At the PET-OMat-S (machine-learned potential) level, B3 zinc(II) oxide (remark: without LO-TO splitting) shows a top zone-centre optical mode of 361 cm^-1. Experiment gives ZnO (P63mc) a highest zone-centre phonon of 551.7 cm⁻¹ (single crystal, 10 K, inelastic neutron scattering). At the DFT (PBEsol) level, α-beryllia (+2.4% equibiaxial strain in (10-10)) (remark: without LO-TO splitting) shows a top zone-centre optical mode of 848 cm^-1. Experiment gives unstrained BeO (bromellite, P63mc) a highest zone-centre phonon of 1097 cm⁻¹ (Raman).